When Ga$_{4}$P$_{3}$N (space group Cm) (biaxially strained by +1.2% in the (010) plane) is calculated with GFN1-xTB (tight binding), the volume is 21 Å³/atom.
We ran GFN1-xTB (tight binding) on In8P7As (space group R3) (-2.4% uniaxial strain along [0001]) and found that its volume is 24 Å³/atom.
When LaRu2Ge2 (space group I4/mmm) is calculated with AM05, the calculated E$_{gap}$ is 0.0 eV.
When a 2D slab of VTe$_{2}$ is calculated with GGA-PBEsol, the lowest zone-centre optic mode frequency (negative when imaginary) is 88.69 1/cm.
When InGa3Te2Se2 (space group P3m1) is calculated with PBE+D4, the volume is 28 Å³/atom.
When CuAl$_{3}$ (space group P4/mmm) is calculated with EAM (force field), the Debye temperature (elastic) is 401.7 K.
When face-centered cubic Ni is calculated with GGA-PBEsol, the C$_{12}$ is 186.1 GPa, the C$_{44}$ is 151.1 GPa, the largest local spin magnetic moment μ$_{spin}$ is 0.676 Bohr magnetons, the ν$_{H}$ is 0.295, the polycrystalline P-wave velocity is 6.356 km/s and the transverse sound velocity v$_{t}$ of the polycrystalline aggregate is 3.426 km/s. As measured, it has a C12 of 154.9 GPa (fcc, 298 K), a C44 of 124.2 GPa (single crystal, 300 K), an ordered moment of 0.62 μB (for Ni, neutron scattering), a Poisson's ratio of 0.3 (fcc), a longitudinal speed of sound of 5.63 km/s (293 K, isotropic solid) and a transverse speed of sound of 2960 m/s (from measured elastic properties).
When SnGeSSe (space group Pmc2$_{1}$) (biaxially strained by -1% in the (001) plane) is calculated with optB88-vdW, the hole conductivity effective mass (directional harmonic mean) is 0.375 m0, the strain energy is 1.247 meV atom⁻¹ and the mean in-plane stress σ$_{∥}$ (positive = tensile) is -0.785 GPa.
When wurtzite AlP is calculated with GGA-PBE, the static relative permittivity is 11. As measured, AlP (F-43m) has a static permittivity of 9.8 (compilation).
We ran GGA-PBE on V$_{6}$CoNi (space group Pm$\bar{3}$) and found that its volume is 13 Å³/atom.
When SnSi$_{2}$Ge$_{3}$ (space group I$\bar{4}$m2) ((001) biaxial strain, ε$_{∥}$ = +1.5%, ε$_{⊥}$ = 0) is calculated with LDA, the strain energy is 5.287 meV atom⁻¹ and the mean in-plane stress σ$_{∥}$ (positive = tensile) is 2.402 GPa.
When AgSbOTe (space group P3m1) is calculated with PBE+D3(BJ), the cell length a is 3.513 Å, the c-axis length is 23.74 Å, the ρ$_{calc}$ is 7.325 g cm⁻³, the mean NN distance is 2.450 Å, the shortest bond length from Ag to its first coordination sphere is 2.326 Å and the longest Ag bond length in the first coordination shell is 2.926 Å.
We ran PET-OMat-S (machine-learned potential) on Ti$_{2}$MnRh (space group P4/mmm) and found that its isotropic shear modulus μ (Hill approximation) is 78.58 GPa, its VRH-averaged elastic modulus E is 206.4 GPa, its C$_{11}$ is 314.3 GPa, its C$_{12}$ is 110.6 GPa, its C$_{13}$ is 121.8 GPa and its C$_{33}$ is 324.6 GPa.
When argutite (GeO$_{2}$) (external pressure of 10 GPa) is calculated with GGA-PBE, the static relative permittivity is 13. In the lab, GeO2 (P42/mnm) at ambient pressure shows a static permittivity of 14.5 (single crystal, in the basal plane, infrared reflectance).
We ran MACE-MPA-0 (machine-learned potential) on Ge$_{7}$Si (space group P3m1) ((0001) biaxial strain, ε$_{∥}$ = +1%, ε$_{⊥}$ = 0) and found that its strain energy is 2.629 meV atom⁻¹ and its mean in-plane stress σ$_{∥}$ (positive = tensile) is 1.776 GPa.
When VIr$_{3}$ (space group I4/mmm) is calculated with GGA-PBEsol, the ρ$_{calc}$ is 19.04 g cm⁻³, the mean NN distance is 2.683 Å, the cell length a is 3.802 Å, the c-axis length is 7.574 Å and the mean Ir-site bond distance (CN = 12) is 2.685 Å.
When WMoTe$_{4}$ (space group P$\bar{3}$m1) ((0001) biaxial strain, ε$_{∥}$ = +1.5%, ε$_{⊥}$ = 0) is calculated with rev-vdW-DF2, the mean NN distance is 2.745 Å, the shortest bond length from Te to its first coordination sphere is 2.742 Å and the longest Te bond length in the first coordination shell is 2.747 Å.
When ZrSi$_{5}$C$_{2}$Ge$_{4}$ (space group Cm) is calculated with r²SCAN, the ρ$_{calc}$ is 4.152 g cm⁻³, the mean NN distance is 2.127 Å, the cell length a is 16.18 Å, the lattice parameter b is 3.733 Å, the c-axis length is 7.457 Å and the lattice parameter β (conventional cell) is 104.1 °.
When NaCl-type YAs is calculated with PET-OMat-S (machine-learned potential), the bulk modulus is 74 GPa.
When Ta2CN (space group P-6m2) is calculated with r²SCAN, the volume is 11 Å³/atom.
When a 2D slab of Sb$_{2}$Se$_{2}$Te (+0.75% equibiaxial in-plane strain) is calculated with revPBE+SOC (remark: doubtful: it includes the strain energy of another functional's geometry), the strain energy is -4.772 meV atom⁻¹.
We ran GGA-PBE on La$_{2}$Co$_{3}$Si$_{2}$ (space group P2$_{1}$/c) and found that its volume is 18 Å³/atom.
We ran LDA on B$_{2}$NP (space group R3m) and found that its calculated E$_{gap}$ is 0.2 eV.
We ran GGA-PBE on MgCoGe$_{2}$N$_{4}$ (space group Cm) and found that its mean Co-site bond distance (CN = 3) is 1.924 Å.
We ran GGA-PBEsol on a sheet of CrOBr (+3% biaxial strain in its plane) and found that its ionisation energy is 5.4 eV.
We ran GGA-PBEsol on BaFCl (space group P4/nmm) (biaxially strained by -0.5% in the (100) plane) and found that its lowest zone-centre optic mode frequency (negative when imaginary) is 81.26 1/cm, its average ε$_{∞}$ is 3.082 and its zero-frequency electronic refractive index (directional average) is 1.756. As measured, unstrained BaFCl (tetragonal, P4/nmm) has a refractive index of 1.64 (at 589 nm, single index listed).
We ran PW91 on CaCo$_{2}$SnO$_{6}$ (space group R32) (external pressure of 9 GPa) and found that its calculated smallest valence-to-conduction band gap at the same k-point is 0.359 eV.
When Ge$_{3}$Si$_{5}$ (space group Amm2) (-2.4% strain applied along the [010] axis) is calculated with Tersoff (force field), the volume is 21 Å³/atom.
We ran GGA-PBEsol on a 2D slab of PbSnS$_{2}$ (+1.5% equibiaxial in-plane strain) (remark: doubtful) and found that its electron band mass is 0.22 m0.
We ran r²SCAN on ScLuAl$_{2}$O$_{6}$ (space group P2$_{1}$/c) (external pressure of 3 GPa) and found that its calculated E$_{gap}$ is 3.8 eV.
When BeCd$_{2}$S$_{2}$Se (space group P3m1) is calculated with GLLB-SC, the hole conductivity effective mass (directional harmonic mean) is 0.414 m0.
When hexagonal close-packed Li is calculated with PBE+D3(BJ), the volume is 19 Å³/atom. Experiment gives it a volume of 21.34 Å³/atom (78 K, diffraction).